DFT results

In experiments on unstrained MnCO3 (rhodochrosite, R-3c), a = 4.768, c = 15.635 Å (single crystal, X-ray diffraction) and the density is 3.6 g/cm³ (mean specific gravity of gem material). Within DFT (PBEsol), rhodochrosite (MnCO3) (space group R-3c) (-0.5% uniaxial strain parallel to [11-20]) is found to have an a of 4.746 angstrom, a length of lattice vector c of 15.43 angstrom, a D_calc of 3.818 g/cm³, a ⟨d_NN⟩ of 1.466 angstrom, a minimum first-shell distance around Mn of 2.159 angstrom and a distance from Mn to its farthest first-shell neighbor of 2.167 angstrom. Ni11Ge2Te4 (space group P4mm) (pressurized to 8 GPa) was studied in rVV10, where its a equals 3.665 angstrom, its length of lattice vector c equals 18.61 angstrom, its D_calc equals 8.644 g/cm³, its ⟨d_NN⟩ equals 2.498 angstrom, its minimum first-shell distance around Ni equals 2.486 angstrom and its distance from Ni to its farthest first-shell neighbor equals 2.638 angstrom. ordered Ge0.2Si0.8 (space group R3m) was studied in DFT (PBEsol), where its a equals 3.873 angstrom, its length of lattice vector c equals 47.41 angstrom, its D_calc equals 2.993 g/cm³ and its ⟨d_NN⟩ equals 2.360 angstrom. ordered K0.5Li0.5Te (space group P63/mmc) (pressurized to 3 GPa) was studied in DFT (PBEsol), where its a equals 4.647 angstrom, its length of lattice vector c equals 12.79 angstrom, its D_calc equals 4.183 g/cm³, its ⟨d_NN⟩ equals 2.932 angstrom, its minimum first-shell distance around Li equals 3.011 angstrom and its distance from Li to its farthest first-shell neighbor equals 3.011 angstrom. ordered Na0.5Li0.5I3O8 (space group P-4) (pressurized to 5 GPa) was studied in DFT (PBE), where its a equals 7.667 angstrom, its length of lattice vector c equals 5.649 angstrom, its D_calc equals 5.238 g/cm³, its ⟨d_NN⟩ equals 1.898 angstrom, its minimum first-shell distance around Na equals 2.252 angstrom and its distance from Na to its farthest first-shell neighbor equals 2.252 angstrom. Within DFT (PBEsol), Fe6GaSn (space group P4/mmm) (at 10 GPa) is found to have an a of 3.652 angstrom, a length of lattice vector c of 7.159 angstrom, a D_calc of 9.102 g/cm³ and a ⟨d_NN⟩ of 2.523 angstrom. HfZr2N3 (space group P-3m1) was studied in DFT (PBEsol), where its a equals 3.201 angstrom, its length of lattice vector c equals 7.877 angstrom, its D_calc equals 9.574 g/cm³, its ⟨d_NN⟩ equals 2.251 angstrom, its minimum first-shell distance around N equals 2.237 angstrom and its distance from N to its farthest first-shell neighbor equals 2.299 angstrom. KLaTi2O6 (space group Amm2) was studied in DFT (PBE), where its a equals 7.860 angstrom, its cell parameter along the b axis equals 5.586 angstrom, its length of lattice vector c equals 5.606 angstrom, its D_calc equals 4.989 g/cm³, its ⟨d_NN⟩ equals 2.066 angstrom and its minimum first-shell distance around Ti equals 1.895 angstrom. Ba3V2Si4O14 (space group C2) was studied in PBE+U, where its a equals 14.79 angstrom, its cell parameter along the b axis equals 8.066 angstrom, its length of lattice vector c equals 5.366 angstrom and its angle β between the conventional lattice vectors a and c equals 91.80 degrees. Within DFT (r2SCAN), HfNbN2 (space group Cm) is found to have an a of 16.36 angstrom, a cell parameter along the b axis of 3.142 angstrom, a length of lattice vector c of 5.505 angstrom, a D_calc of 11.14 g/cm³, a ⟨d_NN⟩ of 2.205 angstrom and an angle β between the conventional lattice vectors a and c of 108.8 degrees. Within DFT (PBE), PrFeGa3 (space group P4/mmm) is found to have an a of 6.554 angstrom and a length of lattice vector c of 6.511 angstrom. Within DFT (r2SCAN), TaNbO5 (space group P2/m) is found to have an a of 6.219 angstrom, a cell parameter along the b axis of 3.788 angstrom, a length of lattice vector c of 7.341 angstrom, a D_calc of 6.796 g/cm³, a ⟨d_NN⟩ of 1.952 angstrom and an angle β between the conventional lattice vectors a and c of 90.42 degrees. Within DFT (PBE), W2MoO9 (space group Cmmm) is found to have an a of 7.445 angstrom, a cell parameter along the b axis of 12.87 angstrom, a length of lattice vector c of 3.823 angstrom, a D_calc of 5.509 g/cm³, a ⟨d_NN⟩ of 1.912 angstrom and a minimum first-shell distance around W of 1.911 angstrom. Experiment gives Ca2MgH4P2O10 (P-1) a = 5.734, b = 6.78, c = 5.441 Å (single crystal, single-crystal diffractometry, on the paper's own axes). Experiment gives unstrained Ca2MgH4P2O10 (collinsite, P-1) a density of 2.955 g/cm³ (single crystal, calculated from X-ray cell). collinsite (Ca2MgH4P2O10) ((001) biaxial strain, ε = -1%) was studied in DFT (PBEsol), where its a equals 5.387 angstrom, its cell parameter along the b axis equals 5.647 angstrom, its length of lattice vector c equals 6.808 angstrom, its D_calc equals 3.023 g/cm³, its ⟨d_NN⟩ equals 1.481 angstrom and its minimum first-shell distance around Ca equals 2.347 angstrom. Within DFT (LDA), FeCoNi (space group Imm2) (+3% uniaxial strain along [010]) is found to have an a of 2.370 angstrom, a cell parameter along the b axis of 3.585 angstrom, a length of lattice vector c of 7.240 angstrom, a D_calc of 9.367 g/cm³, a ⟨d_NN⟩ of 2.370 angstrom and a minimum first-shell distance around Co of 2.370 angstrom. Within DFT (PBEsol), In6N5P (space group P3m1) is found to have an a of 3.615 angstrom, a length of lattice vector c of 17.89 angstrom, a D_calc of 6.476 g/cm³ and a ⟨d_NN⟩ of 2.190 angstrom. In experiments on unstrained Ge2As2Te5 (trigonal, P-3m1), a = 4.084, c = 17.01 Å and the density is 6.3 g/cm³ (X-ray density). Within rev-vdW-DF2, Ge2As2Te5 (space group P-3m1) (+1% uniaxial strain along [11-20]) is found to have an a of 4.155 angstrom, a length of lattice vector c of 16.57 angstrom, a D_calc of 6.217 g/cm³, a ⟨d_NN⟩ of 2.916 angstrom, a minimum first-shell distance around Ge of 2.959 angstrom and a distance from Ge to its farthest first-shell neighbor of 2.989 angstrom. Within DFT (PBE), ordered Mn3In0.5Ga0.5C (space group P4/mmm) ((001) biaxial strain, ε = -1.5%) is found to have an a of 3.803 angstrom, a length of lattice vector c of 7.927 angstrom, a D_calc of 7.795 g/cm³, a ⟨d_NN⟩ of 2.073 angstrom, a minimum first-shell distance around Mn of 1.906 angstrom and a distance from Mn to its farthest first-shell neighbor of 2.002 angstrom. Experiment gives GeS (Pnma) a = 10.481, b = 3.646, c = 4.299 Å (diffraction, on the paper's own axes). Experiment gives unstrained GeS (orthorhombic, Pnma) a density of 4.24 g/cm³. Within rev-vdW-DF2, α-GeS ((100) biaxial strain, ε = +2%) is found to have an a of 10.47 angstrom, a cell parameter along the b axis of 3.759 angstrom, a length of lattice vector c of 4.363 angstrom, a D_calc of 4.050 g/cm³, a ⟨d_NN⟩ of 2.458 angstrom and a minimum first-shell distance around Ge of 2.458 angstrom. Within DFT (PBE), ordered Ta0.25Nb0.75Bi (space group Pmm2) (pressurized to 1.5 GPa) is found to have an a of 3.830 angstrom, a cell parameter along the b axis of 3.840 angstrom, a length of lattice vector c of 12.45 angstrom, a D_calc of 11.75 g/cm³, a ⟨d_NN⟩ of 2.873 angstrom and a minimum first-shell distance around Ta of 2.873 angstrom. Experiment gives TiO2 (Pbca) a = 5.138 Å (single crystal, 298 K, single-crystal X-ray diffraction, on the paper's own axes). Experiment gives unstrained TiO2 (brookite, Pbca) a density of 4.12 g/cm³ (X-ray). brookite (TiO2) ((100) biaxial strain, ε = -1.5%) was studied in DFT (PBE), where its a equals 5.249 angstrom, its cell parameter along the b axis equals 9.120 angstrom, its length of lattice vector c equals 5.422 angstrom, its D_calc equals 4.088 g/cm³, its ⟨d_NN⟩ equals 1.882 angstrom and its minimum first-shell distance around Ti equals 1.860 angstrom. Within DFT (PBEsol), Zr3CN (space group R-3) ((0001) biaxial strain, ε = -3%) is found to have an a of 5.482 angstrom, a length of lattice vector c of 16.14 angstrom, a D_calc of 7.106 g/cm³, a ⟨d_NN⟩ of 2.243 angstrom, a minimum first-shell distance around C of 2.249 angstrom and a distance from C to its farthest first-shell neighbor of 2.285 angstrom. Experimentally, unstrained SiC (21R, R3m) has a = 3.073, c = 52.78 Å. Experimentally, unstrained SiC (α (hexagonal), P63mc) has a density of 3.21 g/cm³. Within DFT (PBEsol), 21R-SiC (space group R3m) (+3% uniaxial strain parallel to [1-100]) is found to have an a of 3.146 angstrom, a length of lattice vector c of 52.75 angstrom, a D_calc of 3.149 g/cm³, a ⟨d_NN⟩ of 1.893 angstrom, a minimum first-shell distance around Si of 1.891 angstrom and a distance from Si to its farthest first-shell neighbor of 1.921 angstrom. Within DFT (PBEsol), WSiC2 (space group I-42d) (+1% biaxial strain in the (001) plane) is found to have an a of 4.670 angstrom, a length of lattice vector c of 8.554 angstrom, a D_calc of 8.401 g/cm³, a ⟨d_NN⟩ of 1.933 angstrom, a minimum first-shell distance around Si of 1.896 angstrom and a distance from Si to its farthest first-shell neighbor of 1.896 angstrom.